First-principles data

MnFeNiGa [F4̄3m, #216] by HISS => computed band gap 0.00 eV
La₆ZnBi₂ [P6̄2m, #189] by DFT-HSE06 => computed band gap 0.00 eV
rocksalt ZrN [Fm3̄m, #225], (0 0 1)-oriented surface, film 15.9 angstroms in thickness by DFT (LDA) => computed band gap 0.00 eV; vs experimental value: bulk ZrN (Fm-3m): band gap = 0 eV (a metal, no gap)
MgLaAu₄Zn₂ [R3̄m, #166], (101̄0)-oriented surface, film 3.9 angstroms in thickness by DFT-HSE06 => computed band gap 0.00 eV